Computed values

* ordered Si0.5Ge0.25Sn0.25 (P3m1, No. 156), (11-20) surface, H-passivated thin film, t = 4.1 Å: HSEsol calculated lowest direct band-gap energy E_dir 3.669 eV
* ordered In0.75Ga0.25N (R3m, No. 160), (11-20) surface, thickness t = 8.6 Å: PBE0 calculated lowest direct band-gap energy E_dir 2.055 eV
* nantokite (copper(I) chloride), (110) surface, thickness t = 7.5 Å: HSE06 calculated lowest direct band-gap energy E_dir 3.074 eV [experiment: bulk CuCl (F-43m): band gap = 3.4 eV]
* Ge2SiN4 (P21/m, No. 11): HSE06@PBE calculated lowest direct band-gap energy E_dir 4.208 eV
* WMoS3Se (Cm), sheet, 2 layers: PBEsol calculated lowest direct band-gap energy E_dir 1.335 eV
* ScCdInO4 (R3m), (11-20) surface, 6.8 Å film: r2SCAN calculated lowest direct band-gap energy E_dir 2.078 eV
* ordered Mg0.5Zn0.5Cl2 (C2/m, No. 12), atomically thin sheet, 1L: HSE06@PBE calculated lowest direct band-gap energy E_dir 6.145 eV
* rock-salt PbSe (Fm-3m), (001) surface, 18.5 Å film: HSE06 calculated lowest direct band-gap energy E_dir 1.144 eV [experiment: bulk PbSe (rocksalt, Fm-3m): smallest direct gap = 0.29 eV (300 K, direct)]
* rutile SnO2 (P42/mnm), (110) surface, 6.7 Å film: HSE06@PBE calculated lowest direct band-gap energy E_dir 2.654 eV [experiment: bulk SnO2 (rutile, P42/mnm): band gap = 3.5 eV]
* InGaAlN3 (P3m1, No. 156), (11-20) surface, thickness t = 9.9 Å: LDA calculated lowest direct band-gap energy E_dir 0.944 eV
* GaAl2P3 (I-4m2, No. 119), (100) surface, thickness t = 3.9 Å: PBEsol calculated lowest direct band-gap energy E_dir 2.194 eV
* SnPtSe4 (C2/m, No. 12), atomically thin sheet, 2L: vdW-DF-cx calculated lowest direct band-gap energy E_dir 0.728 eV
* Li4NH (lithium nitride hydride) (I41/a, No. 88), (001) surface, thickness t = 7.4 Å: PBE+D4 calculated lowest direct band-gap energy E_dir 1.238 eV
* B3As2Sb (Imm2, No. 44), (100) surface, thickness t = 6.9 Å: HSE06@PBE calculated lowest direct band-gap energy E_dir 1.375 eV
* alpha-quartz silica: HSEsol calculated lowest direct band-gap energy E_dir 7.641 eV [experiment: SiO2 (P42/mnm): optical gap = 8.75 eV (single crystal, 290 K, optical absorption threshold)]
* GaS (gallium(II) sulfide) (P63mc, No. 186), atomically thin sheet, 1L: PBE+D3(BJ) calculated lowest direct band-gap energy E_dir 2.691 eV [experiment: bulk GaS (P63/mmc): smallest direct gap = 3.05 eV]
* zinc-blende ZnSe (F-43m): HSE06 calculated lowest direct band-gap energy E_dir 2.521 eV [experiment: band gap = 2.7 eV (p-type)]
* GaAlAsSb (P3m1), (11-20) surface, 8.5 Å film: HSE06 calculated lowest direct band-gap energy E_dir 1.787 eV
* RbAuO2 (Cmcm, No. 63), (100) surface, thickness t = 4.7 Å: HSE06@PBE calculated lowest direct band-gap energy E_dir 3.646 eV
* ordered AlP0.4As0.6 (I-4m2, No. 119), (100) surface, thickness t = 4.0 Å: HSE06 calculated lowest direct band-gap energy E_dir 3.014 eV
* BiInSb2Te6 (Cm, No. 8), atomically thin sheet, 2L: PBE+D3(BJ) calculated lowest direct band-gap energy E_dir 0.503 eV
* ordered In0.8Al0.2P (R3m, No. 160), (11-20) surface, thickness t = 4.1 Å: LDA calculated lowest direct band-gap energy E_dir 2.014 eV [experiment: In0.8Al0.2P (P63mc): band gap = 1.8 eV (nanostructure, 300 K, broad cathodoluminescence peak assigned to the shell)]
* ordered In0.5Ga0.5As0.5Sb0.5 (Pmm2, No. 25), (100) surface, thickness t = 6.6 Å: LDA (remark: doubtful: the gap is so narrow that the bands may be crossed or inverted) calculated lowest direct band-gap energy E_dir 0.286 eV
* 1T-tin diselenide, atomically thin sheet, 2L: LDA calculated lowest direct band-gap energy E_dir 0.796 eV [experiment: bulk SnSe2 (CdI2 type, P-3m1): smallest direct gap = 1.62 eV (single crystal, 300 K, forbidden direct transitions, optical absorption edge)]